Simulation summary

GaO<sub>8</sub>P<sub>2</sub>Sr in C2/m, monoclinic / DFT (r2SCAN) / density of states within about 0.4 eV of the Fermi energy 0.629 states/eV per atom
C<sub>8</sub>H<sub>26</sub>Al<sub>2</sub>N<sub>4</sub> in P-1, triclinic, +2% isotropic strain within the (001) plane / rVV10 / V/N 8.4 Å³/atom
HfI<sub>6</sub>Ru in P-31m, trigonal / DFT (LDA) / m<sub>e</sub>* 0.81 m0
ordered Na<sub>0.5</sub>Li<sub>0.5</sub>TaO<sub>3</sub> in R3, rhombohedral, 100% unlike-species pairs, R3 ordering / r2SCAN+D3(BJ) / V/N 11.2 Å³/atom
vacancy-ordered double perovskite cesium hexachloroplatinate(IV), +0.8% strain applied along the [110] axis / DSH / calculated bandgap energy 5.13 eV; vs observed: unstrained Cs2PtCl6 (Fm-3m): optical gap 2.16 eV (powder)
CrFe<sub>10</sub>W in Cm, monoclinic / DFT-PBEsol / crystallographic density D<sub>x</sub> 10.49 g/cm³ / mean nearest-neighbour distance 2.393 Å / a-axis lattice constant 4.955 Å / lattice parameter b 7.864 Å / c lattice constant 6.570 Å / ∠(a, c) of the conventional cell 100.9 degrees
FeLaSi in P4/nmm, tetragonal, -1.5% isotropic strain within the (100) plane / optB88-vdW / density of states within about 0.2 eV of the Fermi energy 0.928 states/eV per atom / E(ε) − E(0) 4.311 meV atom⁻¹ / half-trace of the in-plane stress tensor (compression negative) -2.329 GPa
FeMn in Cmmm, orthorhombic / DFT-PBEsol (remark: doubtful) / net spin moment 0.00 Bohr magnetons per atom
BrINa in Cm, monoclinic / hybrid DFT (HSE06) / calculated bandgap energy 1.74 eV
Al<sub>2</sub>As<sub>3</sub>B<sub>4</sub>PSb<sub>2</sub> in Cm, monoclinic, [010] axis strained by +3%, remaining dimensions unchanged / DFT (r2SCAN) / calculated minimum direct band gap 0.481 eV
ordered Cd<sub>0.5</sub>Hg<sub>0.5</sub>S<sub>0.25</sub>Se<sub>0.75</sub> in P3m1, trigonal / DFT-PBEsol / Hill-averaged shear modulus G<sub>H</sub> 14.49 GPa / Young's modulus (Voigt–Reuss–Hill average) 39.85 GPa / single-crystal elastic constant C11 73.48 GPa / single-crystal elastic constant C12 46.26 GPa / single-crystal elastic constant C13 39.08 GPa / single-crystal elastic constant C33 84.44 GPa
CFN in I4mm, tetragonal / r2SCAN+D4 / m<sub>e</sub>* 0.78 m0